Computed values

tetragonal CdGa2O4 in I-4, no. 82, pressure: 4 GPa
functional: PBEsol
calculated Eg: 1.8 eV
experiment: CdGa2O4 (Fd-3m) at ambient pressure: band gap 3.5 eV (powder, diffuse reflectance)

monoclinic ordered Ga0.5Al0.5BN2 in Cm, no. 8, (001)-plane biaxial strain: -1.2%
functional: HSE06@PBE
calculated Eg: 5.3 eV

ScAlN2 in P4/mmm
functional: PBEsol
calculated Eg: 0.6 eV

zinc-blende GaSb in F-43m
functional: HSE06
calculated Eg: 0.3 eV
experiment: band gap 0.68 eV (sphalerite, 298 K)

trigonal Al3As2Sb in P3m1, no. 156
functional: PBEsol+D3(BJ)
calculated Eg: 0.6 eV

orthorhombic GeO6Si2 in C222, no. 21, pressure: 4 GPa
functional: PBE
calculated Eg: 4.7 eV

trigonal Au3O2Rb in P-3m1, no. 164
functional: HSE06@PBE
calculated Eg: 2.7 eV

orthorhombic Ga4HfTa in Pmmm, no. 47
functional: LDA
calculated Eg: 0.0 eV

WSe2, sheet, on the lattice of WS2
functional: HSE06@PBE
calculated Eg: 1.9 eV

monoclinic ordered Sn0.125Ge0.125Si0.75O2 in C2, no. 5, (010) in-plane biaxial strain of +2%, no out-of-plane cell relaxation
functional: HSE06@PBE
calculated Eg: 5.8 eV

γ-NOTa, (001)-plane biaxial strain: +1.6%
functional: PBEsol
calculated Eg: 2.2 eV
experiment: unstrained NOTa (C2/m): optical gap 2.15 eV (roughly, at an unstated temperature)

cubic Ag2S in Pn-3m, no. 224
functional: GW (G0W0@PBE)
calculated Eg: 2.7 eV
experiment: Ag2S (α, monoclinic): band gap 1.0 eV (298 K, approximate value)